First-principles data

Crystal	Space group	Case	Functional	Remark	Computed band gap [eV]	observed
SrPbTiSnO₆	Pmm2	-	DFT (r2SCAN)	-	3.2	-
Ga5AlP4As2	P3m1	+0.8% uniaxial strain along [11-20]	HSE06@PBE	-	1.1	-
ordered In₀.₅Ga₀.₅N	P3m1	-	GW (G₀W₀@PBE)	-	0.8	In0.5Ga0.5N (alloy, wurtzite, P63mc): band gap = 1.75 eV (film, 295 K, optical absorption)
BiSb₃S₂Te₄	R3m	-1.2% biaxial strain in the (001) plane	hybrid DFT (HSE06)	doubtful: the step to a band edge, which was taken from another method's bands, may not hold here	0.0	-
cubic CaZrO₃	Pm3̄m	-	DFT (LDA)	-	3.2	-
Ir-Cu-Al compound IrCuAl	C2/m	at 4 GPa	revPBE	-	0.0	-
tantalum vanadium nitride (Ta₂VN₃)	P6̄	-1.5% biaxial strain in the (0001) plane	DFT (LDA)	-	0.0	-
ordered OsGe₀.₂₅Si₀.₇₅	R3	+1.5% biaxial strain in the (11-20) plane	HSE06@PBE	-	0.8	-
Mo4S7Se	Pm	+1.5% uniaxial strain along [010]	DFT (LDA)	-	0.6	-
lead tin iodide (Pb₃SnI₈)	P3m1	-	HSE06@PBE	-	2.6	-
MnPS₃	C2/m	+3% biaxial strain in the (001) plane	DFT (LDA)	-	0.9	unstrained MnPS3 (C2/m): band gap = 3.0 eV
barium cobalt molybdenum oxide (Ba₂CoMoO₆)	P4/mmm	-	DFT-PBEsol	-	0.0	-
Ta₅CO₄	R3̄m	at 3 GPa	DFT-PBEsol	-	0.0	-
AuAgO8I2	R3m	-	PBE+D3(BJ)	-	0.0	-
iron silicide (Fe₃Si)	Pm3̄m	-	DFT (LDA)	-	0.0	Fe3Si (Fm-3m): band gap = 0 eV (metallic, no gap)
HfWO4	C2/m	-	DFT-PBEsol	-	0.0	-